Simulation summary

Calculations on Ba2PtNiS6 (Fm-3m) with LAK yield a DOS near E<sub>F</sub> (about ±0.2 eV) of 1.046 states/eV per atom.

Calculations on LaTiPt2Ge2 (P-3m1) (on the lattice of LaTiNi2Ge2) with BEEF-vdW yield a DOS near E<sub>F</sub> (about ±0.2 eV) of 0.617 states/eV per atom.

Calculations on trigonal WTa<sub>5</sub> (#164) with BEEF-vdW yield a DOS near E<sub>F</sub> (about ±0.2 eV) of 1.177 states/eV per atom.

With DFT (LDA), we obtain for tetragonal NiYO<sub>2</sub> (#123) (on the lattice of LaNiO2) a DOS near E<sub>F</sub> (about ±0.2 eV) of 0.334 states/eV per atom and an average band velocity magnitude at E<sub>F</sub> of 4.743 10⁵ m/s.

Calculations on CaIn2Bi (P4/mmm) with WC yield a DOS near E<sub>F</sub> (about ±0.2 eV) of 0.444 states/eV per atom.

In experiments on Fe2B (tetragonal CuAl2-type, I4/mcm) at ambient pressure, the ordered moment is 1.9 μB (for Fe). Calculations on tetragonal Fe<sub>2</sub>B (#140) (at 1.5 GPa) with rSCAN yield a DOS near E<sub>F</sub> (about ±0.2 eV) of 0.440 states/eV per atom, a spin polarization near the Fermi level of -56.47 % and a maximum local spin moment of 2.479 Bohr magnetons.

Calculations on SrAgAl3Ga3 (P4mm) (-1.5% biaxial strain in the (100) plane) with AM05 yield a DOS near E<sub>F</sub> (about ±0.2 eV) of 0.248 states/eV per atom.

Calculations on Nb3Ir2 (P4/mmm) with DFT-PBEsol yield a DOS near E<sub>F</sub> (about ±0.2 eV) of 0.922 states/eV per atom.

With WC, we obtain for tetragonal ordered Ga<sub>0.4</sub>In<sub>0.6</sub>N (#139) a DOS near E<sub>F</sub> (about ±0.2 eV) of 0.086 states/eV per atom.

With DFT-PBEsol, we obtain for NbCoNiAl (F-43m) (-1% biaxial strain in the (001) plane) a DOS near E<sub>F</sub> (about ±0.2 eV) of 1.005 states/eV per atom, an average band velocity magnitude at E<sub>F</sub> of 2.078 10⁵ m/s, a spin polarization near the Fermi level of -21.99 %, a maximum local spin moment of 0.464 Bohr magnetons, a magnetocrystalline anisotropy energy (positive for an easy axis) of -0.003 meV atom⁻¹ and a magnetocrystalline anisotropy constant K (K > 0 for an easy axis) of -0.040 MJ/m³.

With DFT (LDA), we obtain for GeMoSe3Te (Pm) (on the lattice of SnMoSe3Te) a DOS near E<sub>F</sub> (about ±0.2 eV) of 0.500 states/eV per atom.

With DFT-PBEsol, we obtain for CSi7 (P-4m2) (-3% uniaxial strain along [110]) a DOS near E<sub>F</sub> (about ±0.2 eV) of 0.074 states/eV per atom, a ΔE vs. the undeformed cell of 6.495 meV atom⁻¹ and a stress along the uniaxial loading direction (positive for tension) of -3.824 GPa.